compound	space group	theory	atomic volume [Å3/atom]	lab value
Sn₈AuPd	C222, no. 21	DFT (PBE)	25.6	-
wurtzite AlP	P63mc	DFT (LDA)	20.0	-
NbTiCaBaO₆	Pmmm, no. 47	MACE-MPA-0 (machine-learned potential)	13.1	-
HfZrSnGeO8	Pmmm	MACE-MPA-0 (machine-learned potential)	12.2	-
Al₂Ga₃PAs₄	Cm, no. 8	DFT (PBEsol)	22.6	-
LiFeAs	P4/nmm	DFT (PBE)	14.6	volume = 14.94 Å³/atom (100 K, diffraction)
Cd₄TeS₃	P4̄3m, no. 215	PET-OMat-S (machine-learned potential)	28.5	-
L11 PtAg	R-3m	PET-MAD-S 1.6 (machine-learned potential)	16.1	-
AlIn₂Cu₃O₆	C2/m, no. 12	DFT (PBE)	12.8	-
In₄AsP₃	P4̄3m, no. 215	PET-OMAD-S (machine-learned potential)	26.1	-
CuSe	P4/nmm, no. 129	PBE+D3(BJ)	18.0	CuSe (P63/mmc): volume = 19.31 Å³/atom (diffraction)
NiPt₃Si₄	Cm, no. 8	PET-OMat-S (machine-learned potential)	14.5	-